Simulation summary

According to r2SCAN+SOC, C54 TiGe2 (Fddd) has a V/N of 15.8 Å³ per atom. When it is measured, the volume is 15.97 Å³/atom (diffraction). According to MACE-MPA-0 (machine-learned potential), InGa2BSb4 (R3m) has a polycrystalline shear modulus in the Voigt-Reuss-Hill approximation of 20.57 GPa, a Hill Young's modulus E$_{H}$ of 54.18 GPa, an elastic tensor component C$_{11}$ of 76.13 GPa, an elastic tensor component C$_{12}$ of 33.07 GPa, an elastic tensor component C$_{13}$ of 31.73 GPa and an elastic tensor component C$_{33}$ of 102.7 GPa. At the rigid-ion Morse (force field) level, Ba2ZrSnO6 (P4/mmm) shows a V/N of 14.4 Å³ per atom. At the DFT (PBEsol) level, AlB$_{2}$P$_{3}$ (P3m1) (at 8 GPa) shows a lowest optical phonon frequency at Γ (imaginary shown as negative) of 94.21 cm-1. According to r2SCAN meta-GGA, Ra4S3O (C2/m) has a ⟨ε$_{∞}$⟩ of 4.515 and a directionally averaged long-wavelength refractive index of 2.125. At the DFT (PBEsol) level, InCu$_{3}$ (I4/mmm) (remark: without LO-TO splitting) shows a maximum zone-center phonon frequency (no LO-TO splitting) of 215 cm-1. According to SevenNet-0 (machine-learned potential), Ag3ZrF7 (Cm) has a ΔE$_{f}$ of -2.19 eV atom⁻¹. According to r2SCAN meta-GGA, CrB-type tantalum monoboride (+1.5% shear strain between [100] and [010]) has a lowest optical phonon frequency at Γ (imaginary shown as negative) of 169.5 cm-1.